Computed values

[r2SCAN+rVV10] trigonal ordered MoSe0.5Te1.5 in P3m1: calculated maximum gap around the Fermi energy = 0.311 eV, calculated gap between the highest occupied and lowest unoccupied levels = 0.311 eV
[r2SCAN+D3(BJ)] rhombohedral yttrium(III) oxide in R-3c: calculated maximum gap around the Fermi energy = 5.059 eV, calculated gap between the highest occupied and lowest unoccupied levels = 5.059 eV [lab value: Y2O3 (Ia-3): band gap 5.5 eV]
[PBEsol] rhombohedral ordered In0.5Ga0.5AlSe3 in R3, neutral point defect H_i, 30-atom cell: calculated maximum gap around the Fermi energy = 0.245 eV, calculated gap between the highest occupied and lowest unoccupied levels = 0.000 eV
[PBEsol0] monoclinic GeO6Si2 in C2, point defect In_Ge, 1 in 4: calculated maximum gap around the Fermi energy = 5.563 eV, calculated gap between the highest occupied and lowest unoccupied levels = 0.000 eV, cell spin magnetic moment = 1 μB, largest atomic spin magnetic moment = 0.175 μB
[PBE] monoclinic Ba2InTe5Y in P21: calculated maximum gap around the Fermi energy = 0.731 eV, calculated gap between the highest occupied and lowest unoccupied levels = 0.731 eV [lab value: Ba2InTe5Y (Cmc21): band gap 1.36 eV (powder, diffuse reflectance)]
[HSE06@PBE] tetragonal Li3PS2Se2 in P-421m: calculated maximum gap around the Fermi energy = 2.962 eV, calculated gap between the highest occupied and lowest unoccupied levels = 2.962 eV
[PBEsol] tetragonal hafnium dioxide in P42/nmc, point defect F_O, under +0.5% of biaxial strain in the (001) plane, 12.5% F: calculated maximum gap around the Fermi energy = 3.856 eV, calculated gap between the highest occupied and lowest unoccupied levels = 0.000 eV [lab value: undoped HfO2 (phase not stated): band gap 5.68 eV (approximate value)]
[HSEsol] monoclinic GaIn2N4Y in Cm, neutral point defect Ga_Y, 32-atom cell: calculated maximum gap around the Fermi energy = 1.376 eV, calculated gap between the highest occupied and lowest unoccupied levels = 1.376 eV
[PBEsol] Cs2AgBiBr6 in Fm-3m, K substituting for Ag, 1 in 4 (remark: doubtful): calculated maximum gap around the Fermi energy = 1.163 eV [lab value: Cs2AgBiBr6 (double perovskite, Fm-3m): band gap 2.19 eV (earlier high-pressure experiment)]
[r2SCAN] orthorhombic dicalcium lead tetraoxide in Pbam, neutral point defect V_Pb, 28-atom cell: calculated maximum gap around the Fermi energy = 1.002 eV, calculated gap between the highest occupied and lowest unoccupied levels = 0.204 eV [lab value: undoped Ca2PbO4 (orthorhombic, Pbam): band gap 2.94 eV (powder)]
[HSE06+D3(BJ)-ATM] CuZn2InSe4 in I-42m: calculated maximum gap around the Fermi energy = 1.450 eV, calculated gap between the highest occupied and lowest unoccupied levels = 1.450 eV
[HSE06@PBE] Ga4TeSeS2 in R3m, neutral S-on-Se antisite, 32-atom cell: calculated maximum gap around the Fermi energy = 0.964 eV, calculated gap between the highest occupied and lowest unoccupied levels = 0.964 eV
[B3LYP] trigonal MgO3Zn2 in P3m1: calculated maximum gap around the Fermi energy = 3.303 eV, calculated gap between the highest occupied and lowest unoccupied levels = 3.303 eV [lab value: MgO3Zn2 (alloy, P63mc): band gap 3.99 eV (film, optical transmission)]
[HSE06@PBE] alpha-cristobalite silicon(IV) oxide in P41212, neutral point defect V_O, 24-atom cell: calculated maximum gap around the Fermi energy = 7.090 eV, calculated gap between the highest occupied and lowest unoccupied levels = 7.090 eV [lab value: undoped SiO2 (phase not stated): band gap 9.0 eV (indirect)]
[HSEsol] trigonal Al4GaInN6 in P3m1, point defect C_N (site 4 of 6), 1 in 18: calculated maximum gap around the Fermi energy = 2.013 eV, calculated gap between the highest occupied and lowest unoccupied levels = 0.000 eV, cell spin magnetic moment = 0.997 μB, largest atomic spin magnetic moment = 0.283 μB
[PBE] rhombohedral AlLiO6Sn2 in R3, neutral point defect Li_Sn (site 1 of 2), 40-atom cell: calculated maximum gap around the Fermi energy = 2.757 eV, calculated gap between the highest occupied and lowest unoccupied levels = 0.000 eV
[PBEsol+D3] rhombohedral caesium germanium iodide, neutral point defect V_Cs, 45-atom cell: calculated maximum gap around the Fermi energy = 1.045 eV, calculated gap between the highest occupied and lowest unoccupied levels = 0.000 eV [lab value: undoped CsGeI3 (R3m): band gap 1.6 eV]
[HSE03] trigonal HfS6Zr2 in P-3m1, point defect Bi_Hf, 1 in 4 (remark: doubtful: the moment doesn't fit the electron count, so bands are partly filled on this k-mesh): calculated maximum gap around the Fermi energy = 1.028 eV, calculated gap between the highest occupied and lowest unoccupied levels = 0.000 eV, cell spin magnetic moment = 0.502 μB, largest atomic spin magnetic moment = 0.042 μB
[AM05] zinc-blende GaP in F-43m, neutral P vacancy, 32-atom cell: calculated maximum gap around the Fermi energy = 0.894 eV, calculated gap between the highest occupied and lowest unoccupied levels = 0.000 eV [lab value: GaP (F-43m): band gap 2.25 eV (p-type)]
[PBE] tetragonal ordered Hf0.75Zr0.25O2 in P-42m: calculated maximum gap around the Fermi energy = 4.435 eV, calculated gap between the highest occupied and lowest unoccupied levels = 4.435 eV
[HSE06] Ba2ZrPbO6 in I4/m, N substituting for O (4-fold site), 8.33% N: calculated maximum gap around the Fermi energy = 2.010 eV, calculated gap between the highest occupied and lowest unoccupied levels = 2.010 eV, cell spin magnetic moment = 1 μB, largest atomic spin magnetic moment = 0.590 μB
[r2SCAN] GeSi3 in Pmc21: calculated maximum gap around the Fermi energy = 0.439 eV, calculated gap between the highest occupied and lowest unoccupied levels = 0.439 eV
[RPBE] tetragonal double perovskite GaO6SbSr2, neutral point defect V_Sb, 40-atom cell: calculated maximum gap around the Fermi energy = 2.176 eV, calculated gap between the highest occupied and lowest unoccupied levels = 0.000 eV [lab value: undoped GaO6SbSr2 (I4/m): band gap 3.52 eV (powder, 295 K, diffuse reflectance)]
[HSE06@PBE] rutile germanium oxide: calculated maximum gap around the Fermi energy = 3.428 eV, calculated gap between the highest occupied and lowest unoccupied levels = 3.428 eV [lab value: optical gap 5.35 eV (rutile, direct-allowed transition)]